| formula | space group | case | method | result | experiment |
|---|---|---|---|---|---|
| barium indium tantalate | Fm-3m, #225 | - | an estimate of Eu²⁺'s light (r2SCAN+U ΔSCF and a learned potential's force constants, scaled to measurement) | estimated energy of Eu²⁺'s 5d-4f emission 3.14 eV | - |
| double perovskite La2MgRuO6 | - | - | r²SCAN | spin polarisation of a current along its best direction 0.0 %; largest altermagnetic splitting 0.00 eV; mean altermagnetic splitting 0.000 eV; lead of the best altermagnetic order over the best other -8.4 meV per magnetic atom | - |
| Mn3Fe3Si2 | Im-3m, #229 | - | PBE | energy above competing phases 96 meV/atom; states at Fermi level 0.56 per eV per atom | - |
| CuScS2 | Cm, #8 | no spin | r²SCAN | density 3.89 g/cm³; cohesive energy 4.91 eV/atom | - |
| nickel(III) phosphate | P3121, #152 | - | r²SCAN | volume 13 Å³/atom | - |
| CaZnAl | P-6m2, #187 | - | r²SCAN | magnetic moment 0.0 μB/atom | - |
| SrCuO2 | P42/mmc | - | r2SCAN linear response | magnon bandwidth by linear response 659 meV; magnon speed by linear response 254.0 km/s | - |
| Li2Co(PO4)F | Pnma | - | r2SCAN+U+rVV10 | formation energy -2.5 eV/atom | - |
| manganese orthoborate | Pnnm, #58 | - | HSE06 | volume 10 Å³/atom | volume = 10.44 Å³/atom (diffraction) |
| TaNS | P4/nmm, #129 | - | r²SCAN | volume 13 Å³/atom | - |
| AlVO3 | R-3, #148 | - | r2SCAN+U | volume 9 Å³/atom | - |
| Sr2Ag3Bi3S8 | R-3m, #166 | - | r²SCAN | formation energy -0.8 eV/atom | - |
| LiBO2 | P2/c | - | r2SCAN+rVV10 | bulk modulus 56 GPa | - |
| K2CuFeF6 | Fm-3m, #225 | - | r²SCAN | density 3.77 g/cm³ | - |
| AuScO2 | R-3m, #166 | - | r²SCAN | volume 14 Å³/atom | - |
| monoclinic calcium acetylide-II | - | - | r²SCAN | density 2.21 g/cm³; cohesive energy 5.91 eV/atom | density = 2.17 g/cm³ (II, X-ray density) |
| Li2NdCd | Fm-3m, #225 | - | r²SCAN | volume 22 Å³/atom | - |
| ZnNi3Al2O8 | Cm, #8 | - | r2SCAN+U | density 5.23 g/cm³; states at Fermi level 0.344 per eV per atom | - |
| MnFeVO6 | P-421m | - | r2SCAN+U | density 4.88 g/cm³ | - |
| Cs2TeI6 | P-3m1 | - | HSE06 | calculated band gap 1.9 eV | Cs2TeI6 (Fm-3m): optical gap = 1.59 eV (approximate, UV-visible diffuse reflectance) |
| CeZnPO | R-3m, #166 | - | r²SCAN | density 5.84 g/cm³; energy above competing phases -73 meV/atom; cohesive energy 4.96 eV/atom | - |
| ZnMnRhO4 | Imma, #74 | - | r²SCAN | density 6.30 g/cm³; energy above competing phases 20 meV/atom; cohesive energy 4.63 eV/atom | - |
| CuAu-ordered GaAlAs2 | - | - | HSE06 | calculated least direct gap 1.91 eV | - |
| VNiAs | P-62m, #189 | - | r²SCAN | largest atomic moment 1.81 μB; magnetisation 0.00 T; size of the spin polarisation at Fermi level 0.0 %; lead of parallel spins over the best other order -28.1 meV per magnetic atom | - |